First-principles data

With DFT-PBEsol, we obtain for BaSrPb4Te6 [C2/m, #12] (remark: doubtful) a mean electronic relative permittivity of 15.74 and a long-wavelength refractive index (mean over directions) of 3.967.
Calculations on Zn3InGaO6 [R3m] with DFT-PBEsol (remark: doubtful) yield a mean electronic relative permittivity of 4.731 and a long-wavelength refractive index (mean over directions) of 2.175.
Calculations on TlHBr [Immm, #71] with DFT-PBEsol yield a mean electronic relative permittivity of 3.920 and a long-wavelength refractive index (mean over directions) of 1.980.
With r²SCAN+D3(BJ), we obtain for Mg2GeO4 [Cmc21, #36] a mean electronic relative permittivity of 3.391 and a long-wavelength refractive index (mean over directions) of 1.842. In the lab, Mg2GeO4 (Fd-3m) shows a refractive index of 1.769 (powder, at 589 nm, grain immersion in white light).